Simulation summary

Calculations on Rb2Sn2H5Br (space group P4/mmm) (at 1 GPa) with GGA-PBE yield a calculated VBM–CBM gap of 0.00 eV.

With HSE06@PBE, we obtain for GaIn$_{3}$O$_{6}$ (space group R3) a calculated VBM–CBM gap of 2.68 eV.

With r2SCAN meta-GGA, we obtain for SnGe$_{2}$C (space group P3m1) a calculated VBM–CBM gap of 0.00 eV.

Calculations on Ga4S3Se3 (space group P2/m) (on the lattice of Al4S3Se3) with revPBE+D3(BJ) yield a calculated VBM–CBM gap of 0.00 eV.

Calculations on Sn$_{2}$AuPd$_{3}$ (space group P$\bar{3}$m1) (+2% [1$\bar{1}$00] uniaxial strain, lateral dimensions fixed) with GGA-PBE yield a calculated VBM–CBM gap of 0.00 eV.

With GGA-PBE, we obtain for Co$_{7}$Mo$_{3}$Ti$_{3}$ (space group R3m) (under biaxial strain of -0.75% in the (11$\bar{2}$0) plane) a calculated VBM–CBM gap of 0.00 eV.

With PBE+D3(BJ), we obtain for SrAu2 (space group P6/mmm) a calculated VBM–CBM gap of 0.00 eV.

With WC, we obtain for ScLaO$_{3}$ (space group P3m1) a calculated VBM–CBM gap of 3.45 eV. When ScLaO3 (Pnma) is measured, the band gap is 6.0 eV (onset of optical conductivity).

With rSCAN, we obtain for NbTaNa$_{2}$O$_{6}$ (space group R3) (under biaxial strain of -1% in the (0001) plane) a calculated VBM–CBM gap of 3.21 eV.

Calculations on Sn$_{3}$PbGe$_{4}$ (space group Amm2) with LAK yield a calculated VBM–CBM gap of 0.00 eV.

With GGA-PBE, we obtain for BaNaSi4 (space group P2/m) a calculated VBM–CBM gap of 0.00 eV.

With HSE06 hybrid DFT, we obtain for Sc$_{2}$MgGeO$_{6}$ (space group P2$_{1}$/c) (under 5 GPa) a calculated VBM–CBM gap of 6.41 eV.

Calculations on Cr$_{2}$MgS$_{4}$ (space group Fd$\bar{3}$m) with HSE06 hybrid DFT yield a calculated VBM–CBM gap of 2.37 eV.

With DFT-LDA, we obtain for W$_{3}$Ge$_{2}$Si$_{4}$ (space group Cm) a calculated VBM–CBM gap of 0.00 eV.

Calculations on AlIn$_{4}$Sb$_{5}$ (space group Imm2) (under 0.5 GPa) with GGA-PBEsol (remark: doubtful: the gap is so narrow that the bands may be crossed or inverted) yield a calculated VBM–CBM gap of 0.03 eV.

Calculations on HgCs$_{2}$Cl$_{4}$ (space group P2$_{1}$) (under biaxial strain of -1.6% in the (010) plane) with GGA-PBEsol yield a calculated VBM–CBM gap of 3.00 eV.

Calculations on InAsO$_{4}$ (space group P3$_{1}$21) with vdW-DF-cx yield a calculated VBM–CBM gap of 2.37 eV.

With HSEsol, we obtain for TiSnPb$_{2}$O$_{6}$ (space group P4mm) (-4.5% equibiaxial strain in (001), other strain components zero) a calculated VBM–CBM gap of 3.39 eV.

Calculations on InTlSSe (space group P4/mmm) (under 2 GPa) with GGA-PBEsol yield a calculated VBM–CBM gap of 0.00 eV.

With GGA-PBEsol, we obtain for Pb6SSe3Te2 (space group Pm) (+3% uniaxial strain along [001], other dimensions held) a calculated VBM–CBM gap of 0.27 eV.

With GGA-PBEsol, we obtain for Ir$_{3}$Mn$_{3}$La$_{2}$Ge$_{4}$ (space group P2/m) (under biaxial strain of +0.75% in the (001) plane) a calculated VBM–CBM gap of 0.00 eV.

With revPBE+D3(BJ), we obtain for Al$_{2}$InAs$_{3}$ (space group P3m1) a calculated VBM–CBM gap of 1.05 eV.

Calculations on Fe$_{2}$SrP$_{2}$ (space group I4/mmm) (under 2.5 GPa) with GGA-PBEsol yield a calculated VBM–CBM gap of 0.00 eV. Experimentally, Fe2SrP2 (I4/mmm) at ambient pressure has a band gap of 0 eV (a metal, no gap).

Calculations on AlLuGa$_{2}$O$_{6}$ (space group R3) with GGA-PBEsol yield a calculated VBM–CBM gap of 3.36 eV.